First-principles data

Compound; Space group; Case; Functional; Remark; Calculated VBM–CBM gap [eV]; lab value
ordered K₀.₅Na₀.₅Mo₃Se₃; P6̄; -; r2SCAN meta-GGA; -; 0.00; -
MgYCsF₆; Imma; -; HSE06 hybrid DFT; -; 8.13; -
SnRbCl₃; Pnma; -; r2SCAN+rVV10; -; 1.56; -
Pd₃Se₅Cl; P1̄; -; r2SCAN+rVV10; -; 0.65; -
cubic RbClO₄; -; -; HSE06 hybrid DFT; -; 7.16; -
AuHg₂S₂F; C2; -; HSE06 hybrid DFT; -; 2.53; -
Ti₂Fe₂La₃O₁₂; R3; -; r2SCAN meta-GGA; -; 0.97; -
zincblende AlP; -; -; HSE06 hybrid DFT; -; 2.29; band gap = 2.5 eV (0 K)
AlFe₆Si; P4/mmm; -; DFT (PBE); -; 0.00; -
DyLiTe₂; P2/m; -; HSE06 hybrid DFT; 4f levels left out; 1.69; -
MgCuP; F-43m; -; HSE06 hybrid DFT; -; 1.56; -
TaGaO₄; Cmmm; -; HSE06 hybrid DFT; -; 3.63; TaGaO4 (P2/c): band gap = 4.61 eV (powder, diffuse reflectance)
ThLa₂O₄Cl₂; I4/mmm; -; HSE06 hybrid DFT; -; 5.75; -
Cu₂LaSrO₄; I4/mmm; -; DFT (PBE); -; 0.00; -
Fe₃Ca₅O₁₂; P1̄; -; r2SCAN+U; -; 0.00; -
AuHgSBr; P2₁/m; -; r2SCAN meta-GGA; -; 2.71; -
Hf₂GaZn₂N₅; R3m; -; HSE06 hybrid DFT; -; 3.23; -
PbPtF6; R-3m; -; HSE06 hybrid DFT; -; 3.81; -
ZrSiTe; P4/nmm; -; HSE06 hybrid DFT; -; 0.00; -
Fe₂BiGdO₆; Pmn2₁; -; r2SCAN meta-GGA; -; 1.76; Fe2BiGdO6 (alloy, Pnma): band gap = 1.8 eV (UV-vis absorption)
ZnCu₂Cl₄; I4̄2m; -; HSE06 hybrid DFT; -; 3.19; -
PdCsF₅; P1; spin-restricted; r2SCAN+rVV10; -; 1.88; -
SnCoNaO₄; P6̄; -; r2SCAN meta-GGA; -; 1.82; -
PtMg₃SiS₇; P6₃; -; r2SCANh; -; 2.18; -